First-principles data

- Pt2Se3Te3Ti (P31m), +1.2% biaxial strain in the (0001) plane: r2SCAN+D3(BJ) volume per atom 25 Å³/atom
- GeV5 (Cmmm): DFT (r2SCAN) volume per atom 13 Å³/atom
- ruthenium tetroxide (C2/c), +2% biaxial strain in the (001) plane: r2SCAN+rVV10 volume per atom 15 Å³/atom
- Fe2NiW (P4/mmm), -0.8% biaxial strain in the (001) plane: DFT-LDA (remark: doubtful) volume per atom 11 Å³/atom
- MnNb15 (Cmmm): MACE-MPA-0 (machine-learned potential) volume per atom 18 Å³/atom
- La4PdPt3Si4 (P1), C2 order: DFT (r2SCAN) volume per atom 22 Å³/atom
- CGeSi8 (Cm): PET-OMat-S (machine-learned potential) volume per atom 18 Å³/atom
- Co5Ir2Pt3 (P3m1): DFT (PBEsol) volume per atom 13 Å³/atom
- C18H4Cl4N4S4 (P-1), at 1 GPa: rVV10 volume per atom 13 Å³/atom; vs lab value: C18H4Cl4N4S4 (P-1) at ambient pressure: volume 13.47 Å³/atom (93 K, diffraction)
- HgSeTeZn (P3m1): PBEsol0 volume per atom 28 Å³/atom
- Bi4SSeTe4 (Cm): optB88-vdW volume per atom 34 Å³/atom
- AlAg2Cu5 (C2/m): DFT (PBEsol) volume per atom 13 Å³/atom